With PBE, we obtain for rhombohedral lanthanum gallate (same cell size and shape as GdGaO3) a lowest optical phonon at the zone centre (negative if imaginary) of -46.53 cm⁻¹.

Calculations on PbGe9 (space group Imm2) with PBE yield a lowest optical phonon at the zone centre (negative if imaginary) of 38.60 cm⁻¹.

With MS2, we obtain for Ag2Cl6Re (space group R-3) a net moment of 0.33 μB per atom.

Calculations on SnMoS4 (space group P3m1) (at 4 GPa) with rev-vdW-DF2 yield a change in volume of -7.801 %.

With PBEsol0, we obtain for rubidium molybdate (space group C2/m) a calculated smallest direct gap of 6.811 eV.

Calculations on titanium dibromide (space group Fm-3m) with HSE06 yield a net moment of 0.67 μB per atom.

Calculations on titanium digermanide (space group I4/mmm) with LDA yield a volume of 16.3 Å³ per atom. Measurements on TiGe2 (Fddd) find a volume of 15.97 Å³/atom (diffraction).

With r2SCAN+D3(BJ), we obtain for cubic barium fluoride a volume of 19.7 Å³ per atom. As measured, it has a volume of 19.86 Å³/atom (diffraction).

With PBE, we obtain for beta-lead dioxide (uniaxial strain ε = +0.8% along [110]) an energy relative to the unstrained cell of 0.487 meV/atom and a uniaxial stress, positive in tension of 1.371 GPa.

With MACE-MPA-0 (machine-learned potential), we obtain for lithium niobate (space group C2/m) (uniaxial strain ε = +1.6% along [100]) a volume of 12.8 Å³ per atom. In experiments on unstrained LiNbO3 (R3c), the volume is 10.62 Å³/atom (diffraction).

With EAM (force field), we obtain for FeNi6Pt (space group P4/mmm) (+0.5% equibiaxial strain in (110)) a volume of 11.3 Å³ per atom.

Calculations on Cu4Mn4PAs3 (space group Amm2) with PBEsol (remark: not the ground state; doubtful) yield a lattice constant a of 3.489 Å, a lattice constant b of 7.064 Å, a shortest distance from As to its first shell of neighbours of 2.345 Å and a longest distance from As to its first shell of neighbours of 2.673 Å.